When BPS4 (I222) is measured, the volume is 22.15 Å³/atom (diffraction).
Q: What does DFT (PBE) give for BPS₄ in I4̄?
A: The volume is 19.6 Å³ per atom.